DFT-r2SCAN run on monoclinic calcium orthovanadate (space group No. 12) finished: V/N = 13 Å³/atom
DFT-r2SCAN run on trigonal AlZr4N5 (space group No. 156) finished: V/N = 12 Å³/atom
r2SCAN+rVV10 run on tetragonal Sr3SnCl8 (space group No. 139) finished: V/N = 28 Å³/atom
DFT-r2SCAN run on triclinic ordered Ba0.5Sr0.5TeO3 (space group No. 1) finished: V/N = 19 Å³/atom
DFT-r2SCAN run on NaSn2 (space group P4/nmm) finished: V/N = 31 Å³/atom; vs lab value: NaSn2 (C2/m): volume 28.91 Å³/atom (150 K, diffraction)
DFT-r2SCAN run on tetragonal ScCoC (space group No. 131) finished: V/N = 13 Å³/atom
r2SCAN+rVV10 run on ZnSb2O4 (space group P42/mbc) finished: V/N = 15 Å³/atom; vs lab value: volume 15.28 Å³/atom (diffraction)
DFT-r2SCAN run on orthorhombic Mo3CoB3 (space group No. 63) finished: V/N = 10 Å³/atom
DFT-PBEsol run on hexagonal TcSi (space group No. 187) finished: V/N = 14 Å³/atom
DFT-r2SCAN run on MgAg5Zn4 (space group C2/m) finished: V/N = 16 Å³/atom
rev-vdW-DF2 run on monoclinic SrSbSeF (space group No. 12) finished: V/N = 24 Å³/atom
DFT-r2SCAN run on tetragonal LuAlF6 (space group No. 86) finished: V/N = 14 Å³/atom
r2SCAN+rVV10 run on RaAgTeF (space group P4/nmm) finished: V/N = 26 Å³/atom
DFT-r2SCAN run on orthorhombic LuCoB2 (space group No. 62) finished: V/N = 11 Å³/atom
DFT-HSE06 run on Pb2Pt3Se6 (space group P3m1) finished: V/N = 26 Å³/atom
DFT-r2SCAN run on cinnabar (HgS) (space group P3221) finished: V/N = 25 Å³/atom; vs lab value: volume 23.55 Å³/atom (diffraction)